Computed values

ScNbSi (I4/mmm), (100) surface plane, 7.7 Å film by SevenNet-0 (machine-learned potential) → specific surface energy 1.8 J m⁻²
Au4Cu2Zn3 (C2/m) by vdW-DF3-opt1 → electronic DOS in a window of about ±0.2 eV centered on the Fermi energy 0.280 states/eV per atom
TiNi<sub>3</sub>Si<sub>8</sub> (C2/m), As at the Si position (AsSi) (site 2 of 4), 1 in 24 by HSE06 → substitution energy 0.8 eV
CaMgLa<sub>4</sub>Zn<sub>6</sub> (I4/mmm) by r²SCAN+D3(BJ) → formation energy -0.3 eV/atom
Po6Bi4As2Se3 (C2/m) by SCAN+rVV10 (remark: doubtful: it includes the strain energy of another functional's geometry) → excess enthalpy over a mechanical mixture of R-3m Po<sub>2</sub>As<sub>2</sub>Se and R-3m Po<sub>2</sub>Bi<sub>2</sub>Se 27.69 meV/atom
V<sub>4</sub>Cr<sub>3</sub> (Cm), (010) surface plane, 7.2 Å film by BLYP → computed E<sub>gap</sub> 0.0 eV
Li<sub>2</sub>NiIn (F-43m), (110) surface plane, 8.7 Å film by r2SCAN → vacuum work function 3.9 eV
BaSrNi2Pb6 (Amm2) by LDA (remark: doubtful: it includes the strain energy of another functional's geometry) → formation energy -0.3 eV/atom
Hf<sub>2</sub>Zr<sub>2</sub>Al<sub>3</sub> (P6/mmm), Nb at the Zr position (NbZr), 1 in 12 by r2SCAN → substitution energy 0.7 eV
Ruddlesden-Popper barium orthostannate, Na at the Ba position (NaBa), 1 in 10 by r2SCAN → substitution energy 5.0 eV
AlB2-type YB2 (P6/mmm), (10-11) surface, 11.4 Å film by LDA → vacuum work function 3.5 eV
KRuTeO<sub>6</sub> (P312), neutral Ru interstitial (Ru<sub>i</sub>), 27-atom cell by r2SCAN (remark: not the ground state) → total spin moment per cell 7 μB, maximum site-projected spin moment 1.270 μB
KSbP<sub>2</sub>O<sub>8</sub> (R-3), As at the O position (AsO) (4-fold site), 1 in 32 by DD-RSH-CAM (remark: doubtful: the run may have ended in a false, metastable or unconverged electronic or spin state) → computed largest spacing between adjacent energy levels near the Fermi level 2.231 eV, computed occupied-unoccupied gap 0.000 eV
SrLa2ZrO6 (R3) by PBEsol → harmonic mean of the directional hole effective masses 2.088 m_0, Hill shear modulus 47.27 GPa, modulus of elasticity (Hill average) 124.1 GPa, elastic constant C<sub>11</sub> 223.4 GPa, elastic constant C<sub>12</sub> 121.7 GPa, elastic constant C<sub>13</sub> 67.43 GPa
Al<sub>2</sub>Si<sub>2</sub>TeSe (P2/m) by LDA → mean atomic volume 25 Å3/atom
RbAu<sub>2</sub>AsS<sub>4</sub> (I222) by PET-OMAD-S+D3(BJ) (machine-learned potential) (remark: doubtful: it relaxed to a cell whose proportions differ from the given one's by over 8%) → mean atomic volume 24 Å3/atom
ordered Mg<sub>1.5</sub>Zn<sub>4.5</sub>Al (Immm) by MACE-MPA-0 (machine-learned potential) → lowest zone-center optical phonon frequency (negative if imaginary) 32.02 cm^-1
IrSb<sub>2</sub> (P2<sub>1</sub>/c), (001) surface plane, 9.1 Å film by HSE06 → computed E<sub>gap</sub> 0.0 eV [measured: bulk IrSb2 (P21/c): band gap = 0.98 eV (polycrystal, from high-temperature transport measurements)]
B2 PdAl (Pm-3m), Nb at the Pd position (NbPd), 1 in 16 by HSE06 → electronic DOS in a window of about ±0.4 eV centered on the Fermi energy 0.283 states/eV per atom
CaLaPdCu (F-43m), neutral Ca vacancy, 32-atom cell, from the pure elements by r²SCAN+SOC (remark: doubtful: it includes the strain energy of another functional's geometry) → formation enthalpy 1.9 eV
ScHfRuCo (F-43m) by r²SCAN+rVV10 → computed E<sub>gap</sub> 0.0 eV
orthorhombic BeSiN2 (Pna21) by HSE06 → computed largest spacing between adjacent energy levels near the Fermi level 6.492 eV, computed occupied-unoccupied gap 6.492 eV
In<sub>2</sub>GaS<sub>4</sub> (P2<sub>1</sub>/m) by LDA (remark: doubtful: it includes the strain energy of another functional's geometry) → excess enthalpy over a mechanical mixture of R-3m In<sub>3</sub>S<sub>4</sub> and R-3m Ga<sub>3</sub>S<sub>4</sub> 14.71 meV/atom
Cd<sub>5</sub>S<sub>2</sub>Se<sub>2</sub>Te (Cm), (010) surface plane, 6.4 Å film by r²SCAN+SOC (remark: doubtful: it includes the strain energy of another functional's geometry) → specific surface energy 0.4 J m⁻²